Simulation summary

| Compound | Space group | System | Method | Result | experimental value |
|---|---|---|---|---|---|
| C3 N6 Y2 | C2/m, monoclinic | uniaxially strained by +2% along [010] | HSE06 hybrid DFT | computed Eg^dir 3.832 eV; strain energy 1.488 meV atom⁻¹; stress along the uniaxial loading direction (positive for tension) 2.066 GPa | - |
| T-phase bismuth ferrite | - | - | rev-vdW-DF2 | atomic volume 13.1 A^3/atom | BiFeO3 (R3c): volume 12.47 Å³/atom (295 K, diffraction) |
| As2 Bi2 Hf3 Ti1 | P3m1, trigonal | - | HSE06 hybrid DFT | atomic volume 21.6 A^3/atom | - |
| LaPtIn4Ga2 | P4/mmm | - | r2SCAN meta-GGA | atomic volume 22.9 A^3/atom | - |
| Cd2 S3 Sn2 Te1 | Cm, monoclinic | same cell size and shape as Pb2Sn2S3Te | HSE06 hybrid DFT | computed electronic band gap 1.03 eV | - |
| Ce3 Ge2 Pt4 Si2 | Immm, orthorhombic | - | DFT (PBEsol) | distance from Ge to its farthest first-shell neighbor 2.464 Å | - |
| Ga1 O3 Sb1 | Pnma, orthorhombic | - | MS-PBEl | CBM effective mass 1.12 mₑ | - |
| Mg1 Se8 W5 | F-43m, cubic | - | DFT (PBEsol) | ρ 8.807 g/cc; ⟨dNN⟩ 2.440 Å; cell length a 10.59 Å; mean distance between the W site and its first-shell neighbors 2.557 Å | - |